- SrCu2Ga (R-3m), (11-20) surface, 6.4 Å film: GGA-PBEsol electronic density of states near the Fermi level (within about 0.2 eV) 0.628 states/eV per atom
- WTa3O8(010) surface (Cmmm), thickness t = 3.5 Å: GGA-PBE calculated band-gap energy 0.0 eV
- TiO2 (P3121): GGA-PBEsol volume 20 Å³ per atom [experimental value: TiO2 (P42/mnm): volume = 10.41 Å³/atom (diffraction)]
- Y2PF3 (Cmmm), neutral F vacancy (site 1 of 2), 24-atom cell: HSE03 calculated widest band gap in the vicinity of the Fermi level 1.490 eV, calculated HOMO-LUMO gap 0.000 eV
- B-Ta2O5(001) surface (C2/c), thickness t = 8.0 Å: LDA conduction band minimum below the vacuum level 5.7 eV [experimental value: Ta2O5 (phase not stated): electron affinity = 3.2 eV]
- YCu, (110) surface slab, thickness of about 7 Å, with substitution of the outermost Y by Sc: GGA-PBE electronic density of states near the Fermi level (within about 0.2 eV) 1.086 states/eV per atom
- Hf3NbN4 (C2/m), Na substituting for Hf (site 2 of 2), 16.7% Na: GGA-PBEsol electronic density of states near the Fermi level (within about 0.4 eV) 0.216 states/eV per atom
- Ga2O3, (100) surface slab, thickness of about 12 Å, with substitution of the outermost Ga by In: SCAN ionisation energy 7.1 eV
- InAlN2(11-20) surface (P3m1), thickness t = 5.0 Å: GGA-PBE ionisation energy 5.1 eV
- Ga4AlSb5 (Cm), As substitutional on Sb (As_Sb) (site 1 of 5), 1 out of 15: LDA calculated HOMO-LUMO gap 0.046 eV
- Ba3Zn3AsPTeO14 (P3): GGA-PBE directionally averaged hole effective mass (harmonic mean) 3.735 mₑ, energy of mixing ΔE_mix (reference states: Ba3Zn3P2TeO14 and Ba3Zn3As2TeO14, both in space group P321) 0.939 meV atom⁻¹
- Sb2S3 (Pnma), sheet, 1 layer: PBE+D3(BJ) conduction band minimum below the vacuum level 4.2 eV
- CoAl (R-3m), neutral Al on the Co site (Al_Co), periodic cell with 32 atoms: GGA-PBEsol (remark: doubtful) net spin magnetisation per cell 7.82 Bohr magnetons
- Ge2SiC3(010) surface (Cm), thickness t = 9.6 Å: HSE calculated band-gap energy 0.5 eV
- GaInO3(0001) surface (R-3), thickness t = 4.7 Å: GGA-PBE conduction band minimum below the vacuum level 4.0 eV
- Li4BaN2 (I41/amd): PET-OMat-S (machine-learned potential) (remark: without LO-TO splitting) highest phonon wavenumber at q = 0 (without LO–TO splitting) 641 cm⁻¹
- marcasite FeTe2(010) surface, thickness t = 12.3 Å: LDA (remark: doubtful) calculated band-gap energy 0.0 eV [experimental value: bulk FeTe2 (Pnnm): band gap = 0.35 eV (electrical transport)]
- body-centered cubic K, neutral interstitial K (K_i), periodic cell with 32 atoms: GGA-PBEsol electronic density of states near the Fermi level (within about 0.4 eV) 0.771 states/eV per atom
- AgSbTe2 (R-3m), (11-20) surface, 6.5 Å film: GGA-PBE workfunction 4.6 eV
- PtCu (P3m1), Co substitutional on Cu (Co_Cu) (site 2 of 3), 16.7% Co-doped: GGA-PBEsol electronic density of states near the Fermi level (within about 0.4 eV) 0.720 states/eV per atom, degree of spin polarisation around EF -22.02 %, net spin magnetisation per cell 2.142 Bohr magnetons, largest local spin magnetic moment μ_spin 1.785 Bohr magnetons
- Ga4AlAs5 (I-4), neutral Li in an interstitial position (Li_i), 30-atom cell, chemical potentials of the pure elements: GGA-PBEsol defect formation enthalpy ΔHf 0.3 eV
- Zr2PbSiO8 (I-4m2): GGA-PBEsol electron effective mass 0.73 mₑ
- AlB2(11-20) surface (P6/mmm), thickness t = 6.0 Å: rSCAN workfunction 5.0 eV
- Ge3SiO8 (C2/m): GGA-PBEsol lattice parameter a 8.719 Å, cell length b 5.669 Å, unit-cell edge length c 4.375 Å, density 5.743 g/cm3, mean nearest-neighbor separation 1.826 Å, lattice parameter β (conventional cell) 90.19 °
- HfSeTe (P3m1), freestanding sheet, 4 ML: PBE+D3(BJ) cleaving energy 0.5 J/m^2
- SnSe2, Br substitutional on Se (Br_Se) in a sheet, 12.5% Br-doped: r2SCAN+rVV10 calculated widest band gap in the vicinity of the Fermi level 1.083 eV, calculated HOMO-LUMO gap 0.000 eV
- tetragonal BaSnF4: PBE+D3 (remark: doubtful) directionally averaged hole effective mass (harmonic mean) 2.442 mₑ
- NbSnS2Se2 (Cm): PW91 calculated band-gap energy 0.0 eV
- TiMoN (I4_1md): r2SCAN+D3(BJ) electronic density of states near the Fermi level (within about 0.2 eV) 0.642 states/eV per atom
- Ga2AlP3 (P3m1), Zn substituting for Ga (site 1 of 2), 1 in 8: r2SCAN+D3(BJ) (remark: doubtful: it includes the strain energy of another functional's geometry) energy of substitution 1.1 eV
- PtNiAl2(100) surface (P2_1), thickness t = 14.2 Å: GGA-PBEsol electronic density of states near the Fermi level (within about 0.2 eV) 0.293 states/eV per atom
- brucite MgH2O2 (P-3m1), freestanding sheet, layer count 1: LDA (remark: doubtful: it includes the strain energy of another functional's geometry) E_f -1.9 eV per atom